Computed values

BaHfCCl (R3m, rhombohedral)
functional: DFT (PBEsol)
remark: doubtful: it includes the strain energy of another functional's geometry
formation energy per atom: -0.9 eV atom⁻¹

yuanjiangite (AuSn)
functional: PET-OMat-S (machine-learned potential)
formation energy per atom: -0.2 eV atom⁻¹
measured: formation enthalpy = -30.8 kJ/mol, or -0.1596 eV/atom (solution calorimetry)

AlBP2 (C2/m, monoclinic)
functional: PET-OMAD-S (machine-learned potential)
formation energy per atom: -0.2 eV atom⁻¹

Si5C (I-4m2, tetragonal)
functional: PBEsol+D3(BJ)
remark: doubtful: it includes the strain energy of another functional's geometry
formation energy per atom: 0.2 eV atom⁻¹

ilmenite-type MgGeO3 (R-3, rhombohedral)
functional: DFT (LDA)
formation energy per atom: -2.5 eV atom⁻¹
measured: MgGeO3 (phase not stated): formation enthalpy = -1208.3 kJ/mol (298 K)

ordered AlAs0.5P0.5 (P3m1, trigonal)
functional: DFT (LDA)
remark: doubtful: it includes the strain energy of another functional's geometry
formation energy per atom: -0.5 eV atom⁻¹

ZrTiCu2 (Cm)
functional: PET-MAD-S 1.6 (machine-learned potential)
formation energy per atom: -0.1 eV atom⁻¹

EuSnN2 (P3m1)
functional: DFT (PBE)
formation energy per atom: -0.3 eV atom⁻¹